According to PBE0, hexagonal Na2S [No. 194] has a calculated bandgap energy of 3.36 eV.
According to PW91, tetragonal Co3Ir3MoTi [No. 115] (+1% biaxial strain in the (001) plane) has a calculated bandgap energy of 0.00 eV.
At the r2SCAN level, rutile HfO2 [P42/mnm] (started as Imma) shows a calculated bandgap energy of 4.53 eV. Experiment gives HfO2 (phase not stated) a band gap of 5.68 eV (approximate value).
At the PBE level, L10 CoPt [P4/mmm] (at 3 GPa) shows a calculated bandgap energy of 0.00 eV. In the lab, CoPt (phase not stated) at ambient pressure shows a band gap of 0 eV (metallic, no gap).
At the HSE06@PBE level, an atomically thin sheet of BiOCl shows a calculated bandgap energy of 3.79 eV.
At the HSE06@PBE level, a sheet of Bi3SbTe6 shows a calculated bandgap energy of 1.26 eV.
According to HSE06, an atomically thin sheet of ZrSnSe2Te2 has a calculated bandgap energy of 0.00 eV.
According to PBEsol, orthorhombic Ni5Pt4Fe2Mn [No. 47] (+1% uniaxial strain along [100]) has a calculated bandgap energy of 0.00 eV.
According to PBEsol, NbAs2 [C2/m] (+4.5% shear strain between [010] and [100]) has a calculated bandgap energy of 0.00 eV. Experimentally, unstrained NbAs2 (C2/m) has a band gap of 0 eV (a metal, no gap).
According to LDA, monoclinic PtVTe4 [No. 12] (-2.25% uniaxial strain along [001]) has a calculated bandgap energy of 0.00 eV.
According to PBEsol, Hf5NbN6 [P2/m] has a calculated bandgap energy of 0.00 eV.
According to TPSS, SnS2 [Fd-3m] has a calculated bandgap energy of 1.30 eV. In the lab, SnS2 (hexagonal, P-3m1) shows a band gap of 2.3 eV.
At the HSE06@PBE level, orthorhombic CdCaAsI [No. 25] (+3% uniaxial strain along [001], other dimensions held) shows a calculated bandgap energy of 1.67 eV.
According to HSE06, tetragonal GaInAg2S4 [No. 82] (-2.4% uniaxial strain along [001]) has a calculated bandgap energy of 1.30 eV.
According to PBEsol, YScO3 [P3m1] has a calculated bandgap energy of 3.65 eV. When YScO3 (amorphous) is measured, the band gap is 6.0 eV (film).
According to HSEsol, cubic PdKCsF6 [No. 216] has a calculated bandgap energy of 4.43 eV.
At the MS2 level, an atomically thin sheet of GaS shows a calculated bandgap energy of 2.73 eV.
According to B3PW91, monoclinic HgCd3S3Se [No. 6] (-1.5% uniaxial strain along [001]) has a calculated bandgap energy of 1.64 eV.
According to HSE06, half-Heusler TiCoAs [F-43m] (at 2.5 GPa) has a calculated bandgap energy of 1.84 eV.
At the PBEsol level, NaAuO2 [Cmcm] shows a calculated bandgap energy of 1.07 eV.
At the HSE06 level, cadmoselite (CdSe) (+0.75% biaxial strain in the (0001) plane) shows a calculated bandgap energy of 1.63 eV. As measured, unstrained CdSe (hexagonal, P63mc) has a band gap of 1.7 eV.
At the PBE level, tetragonal GeTiO3 [No. 99] shows a calculated bandgap energy of 1.73 eV.
According to PBE, orthorhombic TiNbPb2O6 [No. 25] has a calculated bandgap energy of 0.00 eV.
According to HSE06, trigonal CdHgSe2 [No. 156] has a calculated bandgap energy of 0.51 eV.